Calculated properties

Li2PtH2 (#71) / r2SCAN / V/N: 10 Å3/atom
Na6LiS3Br (#186) / r2SCAN / V/N: 22 Å3/atom
spinel zinc ferrite / r2SCAN+U / V/N: 11 Å3/atom; vs measured: volume = 10.74 Å³/atom (diffraction)
LiErTe2 (R-3m) / optB86b-vdW / V/N: 28 Å3/atom
GdCu2 (#74) / PBE / V/N: 18 Å3/atom
Sr2LaOsO6 (#14) / r2SCAN / V/N: 15 Å3/atom
CsTl2LuF6 (#7) / PBE / V/N: 22 Å3/atom
silver chromium diselenide (AgCrSe2) (#186) / BEEF-vdW / V/N: 22 Å3/atom; vs measured: AgCrSe2 (R3m): volume = 20.74 Å³/atom (300 K, diffraction)
Li8U3N8 (I-4m2) / r2SCAN / V/N: 14 Å3/atom
InRe3Te4Br2 (#12) / r2SCAN+rVV10 / V/N: 28 Å3/atom
NaLaHf2S6 (#12) / r2SCAN / V/N: 26 Å3/atom
HgZnTeCl2 (#11), spin polarisation off / r2SCAN+rVV10 / V/N: 28 Å3/atom
Co3Be2Si (#227) / r2SCAN / V/N: 10 Å3/atom
OsBe2 (#139) / PBE / V/N: 10 Å3/atom
magnesium molybdate (MgMoO4) (#12) / PBE / V/N: 20 Å3/atom
orthorhombic bismuth nickelate / r2SCAN / V/N: 11 Å3/atom